Calculated properties

Mg2VO3 (space group Immm)
functional: LAK
calculated band-gap energy: 2.4 eV

Nb5V2 (space group I4/mmm), -3.6% biaxial strain in the (001) plane, other dimensions held
functional: DFT-PBEsol
calculated band-gap energy: 0.0 eV

Pd2BiTe (space group P-6m2)
functional: PBEsol+DMFT
calculated band-gap energy: 0.0 eV

Pd3In2 (space group P-3m1)
functional: TPSS
calculated band-gap energy: 0.0 eV

ScTiNi4Al2 (space group P-6m2)
functional: DFT-r2SCAN
calculated band-gap energy: 0.0 eV

Pd3Cu7 (space group C2/m), +1.2% uniaxial deformation along [001]
functional: DFT-HSE06
calculated band-gap energy: 0.0 eV

InAlBAs3 (space group Pm), Pm site ordering, fraction of unlike pairs = 67%
functional: DFT-HSE06
calculated band-gap energy: 0.5 eV

Na2TlNbO4 (space group I-42m), under biaxial strain of +2% in the (110) plane, other dimensions fixed
functional: optB86b-vdW
calculated band-gap energy: 3.5 eV

Fe9Al8In4 (space group P1), (100) in-plane biaxial strain of +2.25%
functional: DFT-r2SCAN
calculated band-gap energy: 0.0 eV

WTi2IrO8 (space group Cmm2)
functional: MGGAC
calculated band-gap energy: 0.0 eV

Mg2Ti2Ir2InAl (space group P-4m2)
functional: MVS
calculated band-gap energy: 1.1 eV

Sr3SiO (space group Pnma), sheared by +2.25% between the [010] and [001] axes
functional: DFT-HSE06
calculated band-gap energy: 0.8 eV
measured: unstrained Sr3SiO (Pnma): band gap = 0.84 eV (powder, diffuse reflectance)

C7H3ClN2O2 (space group P-1), +2.25% biaxial strain in the (001) plane, other dimensions held
functional: r²SCAN+D3(BJ)
calculated band-gap energy: 2.9 eV

WSBr4 (space group P-1), at p = 2 GPa
functional: rev-vdW-DF2
calculated band-gap energy: 1.0 eV

AuGe4BiSb4 (space group P2), at p = 3 GPa
functional: WC
calculated band-gap energy: 0.0 eV

HfNb4C5 (space group R-3m)
functional: vdW-DF3-opt2
calculated band-gap energy: 0.0 eV